HfSnS₂Se₂, ultrathin sheet, uniaxial strain of +2% in the sheet plane, transverse to the shortest primitive vector by PBEsol -> E_strain 2.779 meV per atom, in-plane uniaxial stress (+ tensile, − compressive) 1.139 N/m
Sr₆GaN₅ (P6₃/mcm) by PBEsol -> V/N 20.5 Å³/atom; vs expt.: volume = 20.85 Å³/atom (173 K, diffraction)
SrCaRu₂O₆ (Imm2), +2% [100] uniaxial strain by AM05 -> magnetic moment 0.24 μ_B/atom
Y₄AlN₅ (R3̄m) by optB88-vdW (remark: doubtful: it includes the strain energy of another functional's geometry) -> ΔH_f -1.97 eV/atom
Ge7Si3 (R3m) by PET-OMat-S (machine-learned potential) -> ΔH_f 0.02 eV/atom
Hf3Si3N8 (P-6) by r²SCAN -> CBM effective mass 0.43 m0
ordered CdSe₀.₅Te₀.₅ (P3m1) by PBEsol -> lattice constant a 4.433 Å, cell length c 7.256 Å, ρ_calc 5.800 g/cc, avg. NN distance r_NN 2.675 Å, shortest bond length from Te to its first coordination sphere 2.764 Å, d_max from Te to its first coordination shell 2.805 Å
VPd₃Ni₂SiGe₂ (Pm), biaxial ε_∥ = -1.2%, (001) plane by revPBE -> D(E) averaged from about 0.2 eV below to about 0.2 eV above E_F 0.612 states/eV per atom, spin polarization around the Fermi energy -14.38 %, largest single-site spin moment (m_max) 1.275 μB